Calculated properties

Formula & Space group & System & Method & Remark & Result & measured \\
\hline
Ba$_3$SrSn$_2$O$_8$ & Amm2, no. 38 & - & DFT (r2SCAN) & doubtful & orientationally averaged effective hole mass (harmonic average) 1.502 m₀ & - \\
Hf2CN & C2/m & at 3 GPa & DFT-PBEsol & - & R at 589 nm 35.88 %; index of refraction at 589 nm 1.222; absorption index k at 589 nm 1.639; index of refraction at 193 nm 2.462; absorption index k at 193 nm 2.025 & - \\
Al$_6$N$_2$P$_3$As & P3m1, no. 156 & +1% (0001) biaxial strain & DFT (r2SCAN) & - & perpendicular strain ε$_⊥$ along the (0001) normal -0.571 % & - \\
Zr2WVS8 & Pmm2 & - & r2SCAN+D3(BJ) & - & magnetic moment per atom 0.09 Bohr magnetons per atom & - \\
lanthanum orthoferrite (LaFeO$_3$) & Imma, no. 74 & +1.6% (001) biaxial strain & vdW-DF2 & - & D(E) averaged from about 0.2 eV below to about 0.2 eV above E$_F$ 0.540 states/eV per atom; degree of spin polarisation around E$_F$ -49.41 %; largest atomic spin magnetic moment 3.337 Bohr magnetons & unstrained LaFeO3 (Pnma): ordered moment 4.65 μB (for Fe, 43 K, neutron powder diffraction) \\
MnCoNi$_{14}$ & Amm2, no. 38 & -3.6% uniaxial deformation along [010] & MEAM (force field) & - & atomic volume 10.8 Å³/atom & - \\
CsK$_2$RhO$_2$ & I4/mmm, no. 139 & +3% (001) biaxial strain & SCAN+rVV10 & - & largest atomic spin magnetic moment 1.384 Bohr magnetons & - \\
NbMo$_2$CrN$_2$ & P4mm, no. 99 & (001) biaxial strain, ε$_∥$ = +3%, ε$_⊥$ = 0 & SevenNet-0 (machine-learned potential) & - & elastic strain energy 38.97 meV per atom; average in-plane stress (σ$_{xx}$ + σ$_{yy}$)/2 (tensile > 0) 15.88 GPa & - \\
C7H6N2 & P21 & - & r2SCAN+D3(BJ) & - & atomic volume 9.3 Å³/atom & volume 9.55 Å³/atom (110 K, diffraction) \\
Ga4AlBP4Sb2 & Cm & on the lattice of Ga4AlBAs4Sb2 & DFT-PBEsol & - & orientationally averaged effective hole mass (harmonic average) 0.121 m₀ & - \\
Hf$_3$Ge$_2$ & P4/mbm, no. 127 & - & hybrid DFT (HSE06) & - & atomic volume 18.8 Å³/atom & - \\
BiAt$_3$ & R$\bar{3}$, no. 148 & - & vdW-DF2 & - & atomic volume 52.1 Å³/atom & - \\
monosilane (SiH$_4$) & C2/c, no. 15 & at a pressure of 2 GPa & r2SCAN0 & doubtful: the result may owe much to the strain of another method's geometry & R at 589 nm 6.049 %; index of refraction at 589 nm 1.652; index of refraction at 193 nm 1.882 & - \\
Ni2Cu2Sn3 & Amm2 & - & PET-OMat-S (machine-learned potential) & - & compression modulus 84 GPa & - \\
WNi2Si3 & Pmc21 & +1.5% biaxial strain in the (100) plane & DFT-PBEsol & - & atomic volume 12.9 Å³/atom & - \\
AlB$_4$N$_5$ & I$\bar{4}$m2, no. 119 & -1% (100) biaxial strain & GFN1-xTB (tight binding) & doubtful & orientationally averaged effective hole mass (harmonic average) 2.036 m₀ & - \\